Calculated properties

Calculations on NiCuSrP₂ (I4̄m2) with HSE06 yield a calculated bandgap of 0.00 eV.

Calculations on ordered Ga₀.₆Al₀.₄As₀.₆P₀.₄ (Cm) ([001]–[010] shear strain: +0.75%) with r2SCANh yield a calculated bandgap of 2.19 eV.

With DD-r2SCANH, we obtain for β-Si₃N₄ (-2% uniaxial strain parallel to [0001]) a calculated Eg^dir of 7.479 eV. In experiments on unstrained Si3N4 (cubic spinel, Fd-3m), the band gap is 4.8 eV (powder, soft X-ray absorption and emission spectroscopy).

Calculations on TaSrP₂O₈ (C2/m) (biaxially strained by +2% in the (001) plane) with WC yield an electronic density of states near the Fermi level (within about 0.4 eV) of 0.385 states/eV per atom.

Calculations on CaWO4 (P2/c) (-0.8% biaxial strain in the (100) plane) with r2SCAN yield a longest center-to-vertex distance in the O coordination polyhedron of 2.385 Å and a lattice strain Δd/d0 of the (100) planes of 0.575 %.

Calculations on TeS (P1) (biaxially strained by -2% in the (001) plane) with r2SCAN (remark: doubtful: it relaxed to a cell whose proportions differ from the given one's by over 8%) yield an E_strained − E_unstrained of 1.256 meV/atom and a mean biaxial stress (tension positive) of -0.354 GPa.

Calculations on NbMoZrN₃ (P3m1) with HSE06 yield an elastic constant C33 of 446.2 GPa, an elastic constant C44 of 171.4 GPa, a Poisson's ratio (Voigt–Reuss–Hill average) of 0.342, a polycrystalline P-wave velocity of 7.539 km/s, a polycrystalline shear wave velocity of 3.695 km/s and an elastic-constant Debye temperature TD of 560.8 K.

Calculations on Cu₂MgBa (R3̄m) (in the BaMgAu₂ lattice) with LDA yield an electronic density of states near the Fermi level (within about 0.2 eV) of 0.552 states/eV per atom and an average electron speed at the Fermi level of 5.343 10⁵ m/s.

Calculations on ordered InAsS₀.₅Te₂.₅ (R3m) with r2SCAN+rVV10 (remark: doubtful: the gap is so narrow that the bands may be inverted) yield an average electron effective mass of 0.19 mₑ.

With HSE06, we obtain for CdPb₅S₆ (P3̄m1) (remark: doubtful) an average electron effective mass of 0.26 mₑ.

Calculations on FeSc₃O (Pm3̄m) (-1.5% biaxial strain parallel to (111), zero out-of-plane strain) with r2SCAN yield a net magnetic moment μ of 0.23 Bohr magnetons per atom.

Calculations on ZnSiO₃ (P1̄) with MACE-MPA-0 (machine-learned potential) yield a mean atomic volume of 13.0 Å³/atom. Experimentally, ZnSiO3 (C2/c) has a volume of 11.05 Å³/atom (diffraction).